wadsleyite-type Mn2GeO4: theory against experiment

### Longitudinal speed of sound
| source | value | notes |
|---|---|---|
| r2SCAN+U | 6.87 km/s | calculated |
| measured | 7.2 km/s | polycrystal, 97.9% dense, ultrasonic pulse superposition |

### Transverse speed of sound
| source | value | notes |
|---|---|---|
| r2SCAN+U | 3.51 km/s | calculated |
| measured | 3.68 km/s | polycrystal, 97.9% dense, ultrasonic pulse superposition |

### Density
| source | value | notes |
|---|---|---|
| r2SCAN | 5.16 g/cm³ | calculated |
| r2SCAN+U | 5.11 g/cm³ | calculated |
| measured | 5.13 g/cm³ | β, modified spinel, single crystal, X-ray density |